Q: What does LDA give for a two-dimensional crystal of InSe?
A: The EA is 4.48 eV.

Q: What does PET-OMat-S (machine-learned potential) give for PtPdSi2 in Pmn21?
A: The energy relative to the P21/m ordering is -0.617 meV atom⁻¹.

Task: estimate the r2SCAN+rVV10 result for monoclinic Ge$_2$Sb$_4$SeTe$_7$ in Cm, No. 8.
Answer: shortest center-to-vertex distance in the Te coordination polyhedron 2.809 Å and longest Te bond length in the first coordination shell 3.325 Å

Q: What does PBEsol give for In2AlP2As in Cm (-2% uniaxial strain along [010])?
A: The frequency of the lowest Γ-point optical mode (negative values denote imaginary frequencies) is 57.39 cm⁻¹.

Q: What does PBEsol give for tetragonal RuNi in P4/mmm, No. 123?
A: The mass density is 11.14 g/cm³, the mean nearest-neighbor separation is 2.562 Å, the a-axis lattice constant is 2.562 Å, the lattice parameter c is 3.629 Å and the average nearest-neighbor distance at the 12-coordinate Ru site is 2.563 Å.

Task: estimate the PBE result for Fe3AlO6 in R3 (remark: doubtful).
Answer: electron band mass 3.82 m_0

Task: estimate the PBE result for rhombohedral Sn$_4$S$_7$Se in R3m, No. 160 (remark: doubtful).
Answer: reciprocal of the direction-averaged inverse hole effective mass 0.999 m_0

Task: estimate the B3LYP result for orthorhombic ZnCdSeTe in Pmm2, No. 25 (-2.4% biaxial strain in the (100) plane).
Answer: calculated bandgap 1.80 eV

Task: estimate the LDA result for orthorhombic AlTh in Cmcm, No. 63.
Answer: density of states within about 0.2 eV of the Fermi energy 0.999 states/eV per atom and mean Fermi speed 3.565 10⁵ m/s

Q: What does PBEsol give for orthorhombic MnAs in Pnma, No. 62?
A: The cell volume per atom is 13.6 Å³/atom.

Q: What does PBEsol give for orthorhombic SnSi$_2$Ge$_3$ in Imm2, No. 44 (remark: without LO-TO splitting)?
A: The highest-frequency Γ mode without LO–TO splitting is 397 cm⁻¹.

Q: What does PET-OMat-S (machine-learned potential) give for trigonal Ta$_3$Al$_3$C$_4$ in P-3m1, No. 164 (at 5 GPa)?
A: The cell volume per atom is 12.4 Å³/atom.

Task: estimate the rigid-ion Morse (force field) result for Ba2ZrTiO6 in P4/mmm (at 2 GPa).
Answer: cell volume per atom 13.7 Å³/atom

Q: What does PET-OMAD-S (machine-learned potential) give for orthorhombic KC in Immm, No. 71?
A: The bulk modulus is 19 GPa.

Task: estimate the MS2 result for hexagonal CrNbN$_2$ in P-6m2, No. 187.
Answer: magnetic moment per atom 0.23 Bohr magnetons per atom

Task: estimate the r2SCAN result for orthorhombic Sn$_3$Cu$_2$AuNi$_6$ in Immm, No. 71.
Answer: density of states within about 0.4 eV of the Fermi energy 0.514 states/eV per atom

Measurements on unstrained SiO2 (P6222) find a volume of 13.23 Å³/atom (diffraction).
Task: estimate the Tersoff (force field) result for high quartz (SiO$_2$) (-1% biaxial strain in the (0001) plane).
Answer: cell volume per atom 14.2 Å³/atom

Q: What does SevenNet-0 (machine-learned potential) give for zuktamrurite (FeP$_2$)?
A: The cell volume per atom is 12.7 Å³/atom.

Q: What does PBEsol give for a two-dimensional crystal of PtSe$_2$ (+1.5% biaxial strain in its plane) (remark: without LO-TO splitting)?
A: The highest-frequency Γ mode without LO–TO splitting is 229 cm⁻¹.

When Si (Fd-3m) is measured, the volume is 20.02 Å³/atom (298 K, diffraction).
Q: What does r2SCAN give for R8 Si?
A: The cell volume per atom is 18.1 Å³/atom.

Q: What does PBEsol give for a sheet of Tl3Ga3S2Se4?
A: The ionization energy is 5.83 eV.

Task: estimate the SevenNet-0 (machine-learned potential) result for SrPbTi2O6 in Fm-3m.
Answer: cell volume per atom 12.4 Å³/atom

Experiment gives unstrained TiPbO3 (P4mm) a volume of 12.66 Å³/atom (90 K, diffraction).
Task: estimate the PBEsol result for tetragonal perovskite TiPbO$_3$ (-0.5% biaxial strain in the (110) plane).
Answer: cell volume per atom 12.5 Å³/atom

Q: What does GFN1-xTB (tight binding) give for NbPtS4 in P2/m (at 1 GPa)?
A: The cell volume per atom is 16.0 Å³/atom.